Simulation summary

| compound | space group | system | lab value | method | remark | result |
|---|---|---|---|---|---|---|
| Rb2Cu2OSe | Amm2 | - | - | DFT-PBEsol | - | V/N 27.9 A^3/atom |
| Sr2SnPbSi | No. 6 | (010) in-plane biaxial strain of +2.4% | - | DFT-r2SCAN | - | min. optical phonon freq. at Γ (imag. as negative) 49.93 cm-1 |
| FePt2Cd | No. 123 | - | - | HISS | - | calculated bandgap 0.00 eV |
| Ba3SeTe2 | No. 71 | - | - | DFT-PBEsol | - | vt (polycrystal) 1.919 km s⁻¹; elastic-constant Debye temperature TD 186.5 K |
| B2 CoGa | Pm-3m | +4.5% shear strain between [001] and [110] | - | optB88-vdW | without LO-TO splitting | highest phonon wavenumber at q = 0 (without LO–TO splitting) 254 cm-1 |
| Sn2Hg2STe2Se | No. 6 | - | - | vdW-DF2 | doubtful: it relaxed to a cell whose proportions differ from the given one's by over 8% | ΔHf -0.14 eV/atom |
| YTi2Al6 | No. 191 | - | - | DFT-HSE06 | - | calculated bandgap 0.00 eV |
| K3Ga3S3Te2Se | No. 157 | same cell size and shape as Tl3Ga3S3Te2Se | - | r2SCAN+D3(BJ) | - | mean nearest-neighbour distance 2.742 Å; K-site bond length averaged over the 4 nearest neighbours 3.362 Å |
| TiSnTaSe6 | No. 156 | (10-10) in-plane biaxial strain of +2% | - | rVV10 | - | V/N 25.0 A^3/atom |
| Li2HfBr6 | P-31m | - | - | r2SCAN+rVV10 | - | V/N 26.3 A^3/atom |
| PtGe2 | No. 58 | ε_[001] = +3.6%, uniaxial | - | DFT-PBEsol | - | min. optical phonon freq. at Γ (imag. as negative) 73.90 cm-1 |
| TaAu5 | C2/m | at 12 GPa | - | DFT-PBEsol | - | V/N 16.2 A^3/atom |
| In2SSe2 | Cc | - | - | DFT-r2SCAN | - | min. optical phonon freq. at Γ (imag. as negative) 39.78 cm-1; average high-frequency dielectric constant 6.080; direction-averaged n(0) 2.466 |
| KHgInBr6 | No. 149 | - | - | DFT-PBEsol | - | elastic constant C33 11.17 GPa; elastic constant C44 5.09 GPa; Poisson's ratio (Hill) 0.355; polycrystalline longitudinal sound velocity 2.073 km s⁻¹; vt (polycrystal) 0.983 km s⁻¹; elastic-constant Debye temperature TD 101.2 K |
| AgSb3S6 | C2/m | - | - | DFT-PBEsol | - | min. optical phonon freq. at Γ (imag. as negative) 37.48 cm-1 |
| Co3Ag2Ru3 | No. 156 | - | - | DFT-r2SCAN | not the ground state | net spin moment 0.88 μB per atom |
| SbVO4 | No. 5 | - | - | PBEsol+U | - | V/N 16.2 A^3/atom |
| CdSiN2 | No. 122 | - | - | SCAN+rVV10 | - | V/N 11.7 A^3/atom |
| VSi2 | No. 225 | - | VSi2 (P6222): band gap = 0 eV (a metal, no gap) | rSCAN | - | calculated bandgap 0.00 eV |
| Zn3SeS2 | Cc | - | - | Stillinger-Weber (force field) | - | V/N 21.0 A^3/atom |
| GdSnO | No. 129 | - | - | MACE-MPA-0 (machine-learned potential) | - | min. optical phonon freq. at Γ (imag. as negative) 36.61 cm-1 |
| ScAsS3Se | No. 1 | same cell size and shape as GaAsS3Se | - | DFT-PBEsol | without LO-TO splitting | highest phonon wavenumber at q = 0 (without LO–TO splitting) 384 cm-1 |
| InAl2P2Bi | P3m1 | - | - | DFT-r2SCAN | - | V/N 26.5 A^3/atom |
| Ca3BeN2O | P4/mmm | - | - | DFT-PBEsol | - | effective mass of electrons 0.34 m_0 |
| InAl3N2As2 | No. 156 | - | - | DFT-HSE06 | - | min. optical phonon freq. at Γ (imag. as negative) 52.25 cm-1 |
| TiAuZnIn | No. 216 | - | - | DFT-HSE06 | - | calculated bandgap 0.00 eV |
| MgHgS2 | R-3m | -0.5% biaxial strain in the (0001) plane | - | SCAN+rVV10 | - | V/N 23.4 A^3/atom |
| YLuTa2O8 | No. 5 | - | - | r2SCAN+D3(BJ) | - | static dielectric constant κ 18.6 |
| Al6PAs5 | C222 | - | - | OFR2 | - | effective mass of electrons 0.32 m_0 |
| MnP-type NiSi | - | - | volume = 12.09 Å³/atom (diffraction) | PET-OMat-S (machine-learned potential) | - | V/N 12.1 A^3/atom |
| GaB4As5 | No. 8 | - | - | rev-vdW-DF2 | doubtful: it includes the strain energy of another functional's geometry | ΔHf 0.05 eV/atom |
| V3Rh2Pt | No. 123 | - | - | DFT-r2SCAN | - | cell length a 2.705 Å; c 11.15 Å; calculated density 11.27 g/cm3; mean nearest-neighbour distance 2.651 Å |